At the r2SCAN+U fit to orders, Monte Carlo level, Mn3Pd2F10 (P21/c) shows a T_N from exchange constants fitted to spin-configuration energies of 169 K.
At the r2SCAN fit to orders, Monte Carlo level, Zn3FeSe3S (Pmm2) (transition: Néel) shows a T_N from exchange constants fitted to spin-configuration energies of 256 K.
In the lab, NaMnSb (P4/nmm) shows a Néel temperature of 380 K (PbFCl type). According to r2SCAN+rVV10 fit to orders, Monte Carlo, NaMnSb (P4/nmm) (transition: Néel) has a T_N from exchange constants fitted to spin-configuration energies of 398 K.
At the r2SCAN fit to orders, Monte Carlo level, Na2RuSbO6 (R-3) (transition: Néel) shows a T_N from exchange constants fitted to spin-configuration energies of 417 K.
As measured, SrMnO3 (P63/mmc) has a Néel temperature of 235 K (by magnetic susceptibility). According to r2SCAN+U fit to orders, Monte Carlo, 6H-strontium manganite (P6_3/mmc) (transition: Néel) has a T_N from exchange constants fitted to spin-configuration energies of 129 K.
At the r2SCAN+U fit to orders, Monte Carlo level, Rb2NiMnCl6 (P4/mmm) shows a T_N from exchange constants fitted to spin-configuration energies of 214 K.
At the r2SCAN+U fit to orders, Monte Carlo level, K2CoPdF6 (P4/mmm) shows a T_N from exchange constants fitted to spin-configuration energies of 611 K.
According to r2SCAN fit to orders, Monte Carlo, Tl2MnFe2S5 (Imm2) (transition: Néel) has a T_N from exchange constants fitted to spin-configuration energies of 703 K.
According to r2SCAN+U fit to orders, Monte Carlo, Co3F8 (P2) (transition: Néel) has a T_N from exchange constants fitted to spin-configuration energies of 88 K.
At the r2SCAN+U fit to orders, Monte Carlo level, Cu2CoCl4 (I-42m) shows a T_N from exchange constants fitted to spin-configuration energies of 1 K.
At the r2SCAN+U fit to orders, Monte Carlo level, Ba2Mn2O5 (I4/mmm) (transition: Néel) shows a T_N from exchange constants fitted to spin-configuration energies of 336 K.
According to r2SCAN fit to orders, Monte Carlo, CrRuP (Pnma) (transition: Néel) has a T_N from exchange constants fitted to spin-configuration energies of 950 K.
At the r2SCAN+U fit to orders, Monte Carlo level, CoFeF6 (P2/m) shows a T_N from exchange constants fitted to spin-configuration energies of 559 K.
When MnO (Fm-3m) is measured, the Néel temperature is 120 K (neutron diffraction). According to r2SCAN+U fit to orders, Monte Carlo, MnO (F-43m) (transition: Néel) has a T_N from exchange constants fitted to spin-configuration energies of 130 K.
According to r2SCAN+rVV10 fit to orders, Monte Carlo, CsCrBr3 (cesium chromium tribromide) (Cmcm) has a T_N from exchange constants fitted to spin-configuration energies of 65 K.
At the r2SCAN fit to orders, Monte Carlo level, Ba3Tc2O7 (I4/mmm) (transition: Néel) shows a T_N from exchange constants fitted to spin-configuration energies of 687 K.
At the r2SCAN+U fit to orders, Monte Carlo level, Ni2PtO4 (Cmmm) (transition: Néel) shows a T_N from exchange constants fitted to spin-configuration energies of 233 K.
According to r2SCAN+U fit to orders, Monte Carlo, K3Fe2F7 (I4/mmm) has a T_N from exchange constants fitted to spin-configuration energies of 69 K.
According to r2SCAN+rVV10 fit to orders, Monte Carlo, CsNaMn2As2 (P4/nmm) (transition: Néel) has a T_N from exchange constants fitted to spin-configuration energies of 477 K.
In experiments on NiCl2 (R-3m), the Néel temperature is 49.6 K. At the r2SCAN+U+rVV10 fit to orders, Monte Carlo level, CdCl2-type NiCl2 (R-3m) shows a T_N from exchange constants fitted to spin-configuration energies of 39 K.
Experiment gives NaFeO2 (Pna21) a Néel temperature of 723 K (β, weak ferromagnetism sets in at same temperature). At the r2SCAN+U fit to orders, Monte Carlo level, NaFeO2 (sodium ferrite) (Pna2_1) (transition: Néel) shows a T_N from exchange constants fitted to spin-configuration energies of 708 K.
At the r2SCAN fit to orders, Monte Carlo level, KRuO3 (R-3) (transition: Néel) shows a T_N from exchange constants fitted to spin-configuration energies of 363 K.
According to r2SCAN+rVV10 fit to orders, Monte Carlo, CrVF4 (C2/m) (transition: Néel) has a T_N from exchange constants fitted to spin-configuration energies of 29 K.
In experiments on FeF3 (R-3c), the Néel temperature is 365 K (approximate). According to r2SCAN+U fit to orders, Monte Carlo, rhombohedral iron trifluoride (R-3c) has a T_N from exchange constants fitted to spin-configuration energies of 378 K.
At the r2SCAN+U fit to orders, Monte Carlo level, Rb3Co2O5 (C2/m) (transition: Néel) shows a T_N from exchange constants fitted to spin-configuration energies of 390 K.
According to r2SCAN fit to orders, Monte Carlo, Pb3MnS4 (P4/nmm) (transition: Néel) has a T_N from exchange constants fitted to spin-configuration energies of 384 K.
According to r2SCAN+rVV10 fit to orders, Monte Carlo, FeGa4N5 (C2) (transition: Néel) has a T_N from exchange constants fitted to spin-configuration energies of 597 K.
At the r2SCAN+U fit to orders, Monte Carlo level, MnH2F4 (Fdd2) (transition: Néel) shows a T_N from exchange constants fitted to spin-configuration energies of 27 K.
At the r2SCAN+U+rVV10 fit to orders, Monte Carlo level, Cs2MnCl5 (P4/mmm) (transition: Néel) shows a T_N from exchange constants fitted to spin-configuration energies of 57 K.
According to r2SCAN fit to orders, Monte Carlo, SrMnGe (P4/nmm) (transition: Néel) has a T_N from exchange constants fitted to spin-configuration energies of 203 K.
As measured, Ba2CoWO6 (Fm-3m) has a Néel temperature of 17 K (B-site ordered perovskite). At the r2SCAN+U fit to orders, Monte Carlo level, double perovskite Ba2CoWO6 (transition: Néel) shows a T_N from exchange constants fitted to spin-configuration energies of 21 K.
Experimentally, K2FeF4 (I4/mmm) has a Néel temperature of 67.2 K. At the r2SCAN+U fit to orders, Monte Carlo level, K2FeF4 (I4/mmm) shows a T_N from exchange constants fitted to spin-configuration energies of 45 K.